Computed values

Crystal, Symmetry, System, expt., Method, Remark, Result
ScAlN2, P4/mmm, pressure: 3 GPa, -, PET-OMat-S (machine-learned potential), -, volume 10.1 Å³/atom
LiSc2BiO6, R3, -, -, r2SCAN+D3(BJ), -, calculated electronic band gap 2.57 eV
TiGeSi2O8, Immm, "+1.6% biaxial strain in (001), no Poisson relaxation", -, DSH, -, calculated electronic band gap 4.90 eV
CdO, I4/m, uniaxially strained by +1.2% along [100], "unstrained CdO (rocksalt, Fm-3m): highest zone-centre phonon 262 cm⁻¹ (infrared measurements)", PET-OMAD-S (machine-learned potential), without LO-TO splitting, maximum zone-center phonon frequency (no LO-TO splitting) 526 cm^-1
Nb4Se3S, P-6m2, -, -, revTPSS, "doubtful: the average over energy may be far from the value at the Fermi level itself, and can even change the other way", density of electronic states g(E) within roughly 0.2 eV on either side of the Fermi level 0.535 states/eV per atom
Ti6Si2P, P-62m, -, -, r²SCAN, -, volume 15.3 Å³/atom
CaAsH, P21/m, -, -, PBEsol0+SOC, -, softest optical mode frequency at q = 0 (negative if unstable) 76.06 cm^-1
TiNi2Ge, P6_3/mmc, -, -, LAK, -, calculated electronic band gap 0.00 eV
ThTeF2, Pmmn, -, -, r²SCAN, -, volume 19.5 Å³/atom
La3CaAu, Pm-3m, -, -, PBEsol, -, density of electronic states g(E) within roughly 0.2 eV on either side of the Fermi level 2.539 states/eV per atom; polycrystalline shear modulus in the Voigt-Reuss-Hill approximation 4.36 GPa; Hill-averaged Young's modulus 12.60 GPa; C11 54.43 GPa; C12 30.64 GPa; C44 1.88 GPa
Na3HF2, Immm, uniaxially strained by +0.8% along [001], -, PBEsol, -, volume 12.8 Å³/atom
MgCu2SiTe4, I-42m, -, -, PBEsol, -, hole effective mass (harmonic mean over directions) 0.199 m₀; polycrystalline shear modulus in the Voigt-Reuss-Hill approximation 20.96 GPa; Hill-averaged Young's modulus 55.68 GPa; C11 72.95 GPa; C12 46.87 GPa
33R-SiC, -, +1% isotropic strain within the (11-20) plane, -, Tersoff (force field), -, strain energy 3.411 meV per atom; average of the two in-plane principal stresses (tension taken as positive) 5.491 GPa
Mn2RuAl3, P4/mmm, -, -, HSE06, doubtful, B0 115 GPa
HfTaGe4, C2/m, -, -, r²SCAN, -, density of electronic states g(E) within roughly 0.2 eV on either side of the Fermi level 0.405 states/eV per atom
TaWRu3Co3, P4mm, -, -, SevenNet-0 (machine-learned potential), -, formation enthalpy -0.11 eV atom⁻¹